Computed values

Task: estimate the r²SCAN result for LiNiO2 (I4_1/amd, no. 141) (remark: the magnetic order is undecided).
Answer: largest local moment 0.84 Bohr magnetons, magnetization 0.35 T, unsigned degree of spin polarisation at EF 100 % and energy advantage of parallel spin alignment over the best alternative arrangement 0.0 meV per magnetic atom

Task: estimate the r²SCAN result for RbCrH4 (R3m, no. 160).
Answer: largest local moment 2.05 Bohr magnetons, magnetization 0.00 T and energy advantage of parallel spin alignment over the best alternative arrangement -230 meV per magnetic atom

Q: What does r2SCAN+U give for CoOsF6 (R-3) (remark: the magnetic order is undecided)?
A: The largest local moment is 2.62 Bohr magnetons, the magnetization is 0.00 T and the energy advantage of parallel spin alignment over the best alternative arrangement is -16.8 meV per magnetic atom.

Task: estimate the r2SCAN+rVV10 result for CsVH3 (P6_3/mmc, no. 194).
Answer: largest local moment 1.68 Bohr magnetons, magnetization 0.00 T and energy advantage of parallel spin alignment over the best alternative arrangement -304 meV per magnetic atom

Task: estimate the r2SCAN+U result for RbVTcO5 (C2/c, no. 15).
Answer: largest local moment 1.56 Bohr magnetons and magnetization 0.31 T

Task: estimate the r²SCAN result for LaCd2 (P6/mmm).
Answer: largest local moment 0.15 Bohr magnetons, magnetization 0.04 T, unsigned degree of spin polarisation at EF 0.0 % and energy advantage of parallel spin alignment over the best alternative arrangement 3 meV per magnetic atom

Q: What does r²SCAN give for FePO4 (Pna2_1, no. 33)?
A: The largest local moment is 3.76 Bohr magnetons, the magnetization is 0.00 T and the energy advantage of parallel spin alignment over the best alternative arrangement is -29 meV per magnetic atom.
Measurements on FePO4 (Pnma) find an ordered moment of 4.15 μB (for Fe, at 2 K, by neutron diffraction, on a powder).

Task: estimate the r2SCAN+rVV10 result for NaV2HSe2 (Amm2).
Answer: largest local moment 1.67 Bohr magnetons and magnetization 0.00 T

Q: What does r2SCAN+rVV10 give for CrCl2·2H2O (C2/m, no. 12)?
A: The largest local moment is 3.08 Bohr magnetons, the magnetization is 0.00 T and the energy advantage of parallel spin alignment over the best alternative arrangement is -14 meV per magnetic atom.

Q: What does r²SCAN give for NiPt5Cu (Amm2)?
A: The largest local moment is 1.00 Bohr magnetons, the magnetization is 0.16 T, the unsigned degree of spin polarisation at EF is 19 % and the energy advantage of parallel spin alignment over the best alternative arrangement is 1 meV per magnetic atom.

Q: What does r²SCAN give for Fe3Cr3O8 (R-3m, no. 166)?
A: The largest local moment is 3.52 Bohr magnetons, the magnetization is 0.36 T, the unsigned degree of spin polarisation at EF is 33 % and the energy advantage of parallel spin alignment over the best alternative arrangement is -105 meV per magnetic atom.

Q: What does r²SCAN give for VRh3Ge4 (Pm, no. 6)?
A: The largest local moment is 1.94 Bohr magnetons, the magnetization is 0.00 T, the unsigned degree of spin polarisation at EF is 0.0 % and the energy advantage of parallel spin alignment over the best alternative arrangement is -75 meV per magnetic atom.

Q: What does r2SCAN+U give for MnIn2O4 (Fd-3m, no. 227)?
A: The largest local moment is 4.14 Bohr magnetons, the magnetization is 0.00 T and the energy advantage of parallel spin alignment over the best alternative arrangement is -11 meV per magnetic atom.

Q: What does r²SCAN give for LiMn2F6 (C2)?
A: The largest local moment is 4.08 Bohr magnetons, the magnetization is 0.00 T and the energy advantage of parallel spin alignment over the best alternative arrangement is -3 meV per magnetic atom.

Q: What does r²SCAN give for cubic Laves phase EuIr2?
A: The largest local moment is 6.68 Bohr magnetons, the magnetization is 1.30 T, the unsigned degree of spin polarisation at EF is 75 % and the energy advantage of parallel spin alignment over the best alternative arrangement is 99 meV per magnetic atom.

Task: estimate the GGA-PBE result for FeTiTaO6 (P-421m).
Answer: largest local moment 3.59 Bohr magnetons, magnetization 0.00 T and energy advantage of parallel spin alignment over the best alternative arrangement -243 meV per magnetic atom

Task: estimate the r²SCAN result for CsMn2P2 (I4/mmm, no. 139).
Answer: largest local moment 3.50 Bohr magnetons, magnetization 0.00 T, unsigned degree of spin polarisation at EF 0.0 % and energy advantage of parallel spin alignment over the best alternative arrangement -258 meV per magnetic atom
Experiment gives CsMn2P2 (I4/mmm) an ordered moment of 2.94 μB (for Mn, 3.5 K, neutron powder diffraction).

Task: estimate the r²SCAN result for Na2VO2 (C2/m).
Answer: largest local moment 1.70 Bohr magnetons, magnetization 0.02 T, unsigned degree of spin polarisation at EF 8 % and energy advantage of parallel spin alignment over the best alternative arrangement -16.1 meV per magnetic atom

Q: What does r2SCAN+U give for CrSbO4 (P2_1/c, no. 14)?
A: The largest local moment is 2.43 Bohr magnetons, the magnetization is 0.00 T and the energy advantage of parallel spin alignment over the best alternative arrangement is -8.5 meV per magnetic atom.

Q: What does r²SCAN give for Li4CrSbO6 (C2, no. 5)?
A: The largest local moment is 2.41 Bohr magnetons, the magnetization is 0.00 T and the energy advantage of parallel spin alignment over the best alternative arrangement is -5 meV per magnetic atom.

Task: estimate the r²SCAN result for Cs2RuRhH6 (P-3m1, no. 164).
Answer: largest local moment 0.39 Bohr magnetons, magnetization 0.00 T, unsigned degree of spin polarisation at EF 0.0 % and energy advantage of parallel spin alignment over the best alternative arrangement -1 meV per magnetic atom

Q: What does r2SCAN+U+rVV10 give for Cu2MnBr4 (I-42m, no. 121) (remark: the magnetic order is undecided)?
A: The largest local moment is 4.42 Bohr magnetons, the magnetization is 0.00 T and the energy advantage of parallel spin alignment over the best alternative arrangement is 0.0 meV per magnetic atom.

Task: estimate the r²SCAN result for TaCrP (P-62m, no. 189).
Answer: largest local moment 1.69 Bohr magnetons, magnetization 0.12 T, unsigned degree of spin polarisation at EF 13 % and energy advantage of parallel spin alignment over the best alternative arrangement -35 meV per magnetic atom

Q: What does r2SCAN+U give for Cs2AgFeF6 (Fm-3m, no. 225)?
A: The largest local moment is 4.08 Bohr magnetons, the magnetization is 0.00 T and the energy advantage of parallel spin alignment over the best alternative arrangement is -5 meV per magnetic atom.

Q: What does r²SCAN give for TcO(SO4)·H2O (C2/m, no. 12)?
A: The largest local moment is 1.10 Bohr magnetons, the magnetization is 0.00 T and the energy advantage of parallel spin alignment over the best alternative arrangement is -270 meV per magnetic atom.

Q: What does r2SCAN+rVV10 give for Li2MnF5 (P-1, no. 2)?
A: The largest local moment is 3.21 Bohr magnetons, the magnetization is 0.56 T and the energy advantage of parallel spin alignment over the best alternative arrangement is 0.0 meV per magnetic atom.

Task: estimate the r2SCAN+U+rVV10 result for VCl3 (P-1, no. 2).
Answer: largest local moment 1.75 Bohr magnetons, magnetization 0.00 T and energy advantage of parallel spin alignment over the best alternative arrangement -2 meV per magnetic atom

Task: estimate the r²SCAN result for SrV2H6 (Fd-3m, no. 227).
Answer: largest local moment 1.50 Bohr magnetons, magnetization 0.00 T and energy advantage of parallel spin alignment over the best alternative arrangement -429 meV per magnetic atom

Task: estimate the r2SCAN+U result for YCrTeO6 (P-31c).
Answer: largest local moment 2.42 Bohr magnetons, magnetization 0.00 T and energy advantage of parallel spin alignment over the best alternative arrangement -5 meV per magnetic atom

Q: What does r²SCAN give for Mn3RhAl4 (Im-3m, no. 229)?
A: The largest local moment is 3.30 Bohr magnetons, the magnetization is 1.01 T, the unsigned degree of spin polarisation at EF is 6 % and the energy advantage of parallel spin alignment over the best alternative arrangement is 68.3 meV per magnetic atom.

Task: estimate the r²SCAN result for CeSi2 (P6/mmm, no. 191).
Answer: largest local moment 0.73 Bohr magnetons, magnetization 0.00 T, unsigned degree of spin polarisation at EF 0.0 % and energy advantage of parallel spin alignment over the best alternative arrangement -22 meV per magnetic atom

Task: estimate the GGA-PBE result for BaMn2S3 (Cmcm).
Answer: largest local moment 3.17 Bohr magnetons, magnetization 0.00 T and energy advantage of parallel spin alignment over the best alternative arrangement -445 meV per magnetic atom